[r2SCAN+rVV10] C2H7CeO8S (P-1): bulk modulus = 47 GPa
[DFT (r2SCAN)] monoclinic Fr2IO6Rb3 (C2/m, #12): electron density of states mass = 0.38 m_e, effective density of conduction states at 300 K = 5.9e+18 per cm³, distance to the next conduction band = 2.37 eV, hole mass = 8.0 m_e, hole density of states mass = 14 m_e, effective density of valence states at 300 K = 1.4e+21 per cm³
[r2SCAN+rVV10 shifted to the HSE06 gap] rhombohedral Bi2Se6Sr3 (R-3m, #166): theoretical onset above band gap = 0.63 eV, onset of direct absorption at 10 per μm = 2.36 eV, direct absorption at 589 nm = 2.4 per μm, efficiency of an ideal solar cell 0.5 μm thick by direct absorption = 19.7 %
[r2SCAN+rVV10 shifted to the HSE06 gap] matlockite-type BaBrF (P4/nmm, #129): refractive index at 589 nm (across c) = 1.80, refractive index at 589 nm (along c) = 1.79; vs expt.: refractive index 1.738 (powder, at 589 nm, in the basal plane, grain immersion in white light), refractive index 1.724 (powder, at 589 nm, along c, grain immersion in white light)